With rev-vdW-DF2, we obtain for trigonal HgSiSbH in P3m1 a volume of 27.3 Å³ per atom.
With PET-MAD-S 1.6 (machine-learned potential), we obtain for cubic Ba2ZrSnO6 in Fm-3m a volume of 14.5 Å³ per atom.
Calculations on monoclinic SnSi7 in Cm (+0.8% equibiaxial strain in (001)) with GFN1-xTB (tight binding) yield a volume of 23.2 Å³ per atom.
Calculations on orthorhombic Ni4Mn3Cu in Fmm2 with PBEsol (remark: doubtful) yield a volume of 11.0 Å³ per atom.
Calculations on orthorhombic Ta7NbPt2 in Amm2 with HSE06 yield a volume of 17.4 Å³ per atom.
Calculations on orthorhombic Ge3Si in Pmma (-1.5% equibiaxial strain in (010)) with Tersoff (force field) yield a volume of 21.4 Å³ per atom.
Calculations on rhombohedral RaPbSe2 in R-3m with HISS yield a volume of 34.1 Å³ per atom.
With r2SCAN, we obtain for tetragonal AgPbSeF in P4/nmm (-1.5% equibiaxial strain in (001)) a volume of 20.1 Å³ per atom.
With HSE06, we obtain for tetragonal Al3P2Sb in P-4m2 a volume of 23.2 Å³ per atom.
With HSE06, we obtain for L12 TaIr3 a volume of 14.6 Å³ per atom. Experimentally, TaIr3 (Pm-3m) has a volume of 14.70 Å³/atom (diffraction).
Calculations on V2TaMoSi4 in Pmm2 with TPSS yield a volume of 14.1 Å³ per atom.
With PBEsol, we obtain for ZrPbO4 in I-4m2 a volume of 15.2 Å³ per atom.
With HSE06, we obtain for orthorhombic BaPbLu4O8 in Amm2 a volume of 14.8 Å³ per atom.
Calculations on NaCa4B3N6 in Im-3m with rVV10 yield a volume of 13.7 Å³ per atom.
With r2SCAN, we obtain for monoclinic Cu2Te2S in C2/m (-1.5% equibiaxial strain in (001)) a volume of 22.4 Å³ per atom.
With HISS, we obtain for rhombohedral Mg4ZnSe5 in R3m (3 GPa) a volume of 24.2 Å³ per atom.
With AM05, we obtain for 6H-ZnS in P63mc (3 GPa) a volume of 18.7 Å³ per atom. Experiment gives ZnS (16-layer polytype, P63mc) at ambient pressure a volume of 19.78 Å³/atom (diffraction).
With PBEsol, we obtain for V2W in I4/mmm a volume of 13.8 Å³ per atom.
With r2SCAN-L, we obtain for tetragonal MgZn2O3 in I4/mmm a volume of 9.7 Å³ per atom.
With r2SCAN, we obtain for tetragonal PtPd2Au in P4/mmm a volume of 15.6 Å³ per atom.
With r2SCAN, we obtain for Cu2Sb-type MnAlGe (+1% uniaxial strain parallel to [001]) a volume of 14.9 Å³ per atom. When unstrained MnAlGe (P4/nmm) is measured, the volume is 15.15 Å³/atom (diffraction).
With r2SCAN+rVV10, we obtain for tetragonal Sr3Sc2O6 in I4/mmm (+1.2% equibiaxial strain in (001)) a volume of 15.1 Å³ per atom.
With vdW-DF2, we obtain for Na2MgSiS4 in I-42m a volume of 21.6 Å³ per atom.
With AM05, we obtain for tetragonal RbCuC2 in P42/mmc a volume of 25.6 Å³ per atom. In the lab, RbCuC2 (P42/mmc) shows a volume of 25.13 Å³/atom (diffraction).
With LDA, we obtain for tetragonal Cd4SnSe5 in I4/mmm a volume of 22.4 Å³ per atom.
Calculations on cubic CaMgScIn in F-43m with PET-OMAD-S (machine-learned potential) yield a volume of 24.5 Å³ per atom.
With PBEsol+D3, we obtain for ZnO in P3m1 a volume of 11.6 Å³ per atom. Experiment gives ZnO (P63mc) a volume of 11.90 Å³/atom (293 K, diffraction).
Calculations on Ti2Ta2Cr in P-1 with MACE-MPA-0 (machine-learned potential) yield a volume of 16.3 Å³ per atom.
Calculations on monoclinic In2Te5 in C2/m with LDA yield a volume of 31.6 Å³ per atom. In experiments on In2Te5 (C2/c), the volume is 35.19 Å³/atom (diffraction).
With SevenNet-0 (machine-learned potential), we obtain for D022 VNi3 a volume of 11.2 Å³ per atom. Experimentally, VNi3 (I4/mmm) has a volume of 11.31 Å³/atom (diffraction).
With PET-OMat-S (machine-learned potential), we obtain for tetragonal BaSc2Ag3 in P4/mmm a volume of 24.2 Å³ per atom.
Calculations on rhombohedral Be2HgZnS4 in R3m with OFR2 yield a volume of 18.1 Å³ per atom.